Calculated properties

According to r2SCAN+U, CrSc3O6 (R-3) has a Cr spin moment of 2.46 Bohr magnetons.

At the PBE+D3 level, Yb (Fm-3m) shows a V/N of 33 Å³ per atom. In experiments on Yb (P63/mmc), the volume is 41.63 Å³/atom (diffraction).